Simulation summary

1. SbNbO4 [Pna21], +1% biaxial strain in the (001) plane: MACE-MPA-0 (machine-learned potential) (remark: doubtful) mean atomic volume 14.8 A^3/atom [measured: unstrained SbNbO4 (Pna21): volume 13.47 Å³/atom (diffraction)]
2. ZnGeSi2O7 [C2, #5]: PBEsol CBM effective mass 0.38 m_0